Calculations on As1 Nb9 O25 (P4/n, #85) with HSE06 hybrid DFT yield a calculated smallest direct gap of 3.889 eV and a hole mass (harmonic mean over directions) of 3.659 m_e.

With PBEsol+SOC, we obtain for In2Fe2STe3 (P3m1) a density of states within about 0.2 eV of the Fermi level of 0.527 states/eV per atom, a largest spin moment on one atom of 2.308 μB and a largest orbital moment on one atom, in size of 0.108 μB.

Calculations on Co3 Ga4 Pt1 (R3, #146) (spins ferromagnetic) with r2SCAN meta-GGA yield an energy of formation of -0.3 eV/atom.

Calculations on Ga1 Mn3 Sc2 (R-3m, #166) (at 5 GPa) with PET-OMAD-S (machine-learned potential) yield a volume of 14 Å³/atom.

Calculations on Mg4 Pb1 (P-3m1, #164) with r2SCAN meta-GGA yield a volume of 24 Å³/atom.

Calculations on C₄H₉NO₄Se (Pc, #7) (at 4.5 GPa) with DFT-LDA yield a calculated smallest direct gap of 3.321 eV.

With HSE06+D3, we obtain for C2N4O4S3 (C2/c) (-2% biaxial strain in the (001) plane) a volume of 15 Å³/atom. As measured, unstrained C2N4O4S3 (C2/c) has a volume of 15.61 Å³/atom (293 K, diffraction).

With r2SCAN meta-GGA, we obtain for B3 Cr2 (Cmcm, #63) (+1% uniaxial strain along [010]) a lattice constant a of 2.906 Å, a lattice constant b of 18.29 Å, a lattice constant c of 2.930 Å, a density of 5.818 g/cm³, a mean distance to the nearest neighbour of 1.911 Å and a shortest distance from B to its first shell of neighbours of 1.704 Å. As measured, B3 Cr2 (Cmcm) has a = 3.018, b = 18.13, c = 2.951 Å (powder, X-ray diffraction, on the paper's own axes). As measured, unstrained B3 Cr2 (Cmcm) has a density of 5.6 g/cm³ (theoretical density).

With DFT (PBEsol), we obtain for Ba3V2O8 (R-3m) an energy of formation of -2.9 eV/atom.

With HSE06 hybrid DFT, we obtain for As2 P1 Sn1 (R3m, #160) a density of states within about 0.2 eV of the Fermi level of 0.302 states/eV per atom and a mean Fermi velocity of 6.809 10⁵ m/s.

Calculations on Au4 La2 Pd3 (Fmmm, #69) (-3% biaxial strain in the (100) plane) with r2SCAN meta-GGA yield a lattice constant a of 5.638 Å, a lattice constant b of 9.121 Å, a lattice constant c of 13.56 Å, a density of 13.19 g/cm³, a mean distance to the nearest neighbour of 2.781 Å and a shortest distance from La to its first shell of neighbours of 3.065 Å.

With MACE-MPA-0 (machine-learned potential), we obtain for ordered Ta₁.₅Nb₀.₅SnSe₆ (P1, #1) (remark: doubtful: it relaxed to a cell whose proportions differ from the given one's by over 8%) a lowest optical phonon at the zone centre (negative if imaginary) of 29.85 cm⁻¹.